Computed values

Formula, Space group, Case, Theory, Remark, Atomic volume [Å³ per atom], experimental value
LiCuBr2, P-4m2, +0.75% biaxial strain parallel to (001), r2SCAN+D3(BJ), -, 22.3, -
Si5Ge2Sn3, R3m, -, GFN1-xTB (tight binding), -, 25.4, -
In6AlPAs6, Cm, -, SevenNet-0+D3(BJ) (machine-learned potential), -, 27.0, -
W3MoFe8, P3m1, -, SevenNet-0 (machine-learned potential), -, 12.2, -
CoNiSi2, Pmn21, +3% biaxial strain in the (100) plane, SevenNet-l3i5 (machine-learned potential), doubtful: it relaxed to a cell whose proportions differ from the given one's by over 8%, 11.9, -
Al6As5Sb, P3m1, +0.5% biaxial strain in the (0001) plane, PET-MAD-S 1.6 (machine-learned potential), -, 24.1, -
Nd2Co4Ni3C3, P6/mmm, -, DFT (PBE), -, 11.8, -
V3Te4, P63/m, -, DFT (PBEsol), -, 22.3, V3Te4 (C2/m): volume 22.29 Å³/atom (diffraction)
Cd4S2SeTe, Pm, -, DFT (PBEsol), -, 27.8, -
Rb3TaO8, I-42m, +1.2% axial strain in the [100] direction, PET-MAD-S 1.6 (machine-learned potential), -, 16.8, unstrained Rb3TaO8 (I-42m): volume 16.76 Å³/atom (diffraction)
monoclinic WO3, P21/c, -, DFT (PBEsol), -, 13.7, volume 13.22 Å³/atom (diffraction)
2-MnP4, P-1, -, PET-OMat-S (machine-learned potential), -, 14.5, volume 14.61 Å³/atom (diffraction)
FeSi-type PtAl, -, -, MACE-MPA-0 (machine-learned potential), -, 14.7, -
AlGaAs2, Pmc21, -, GFN1-xTB (tight binding), -, 22.8, -
LiAsWO6, Imma, -, r2SCAN meta-GGA, -, 13.2, -
B2 MgAg, Pm-3m, +3% uniaxial strain along [110], DFT-LDA, -, 17.1, unstrained MgAg (Pm-3m): volume 18.16 Å³/atom (diffraction)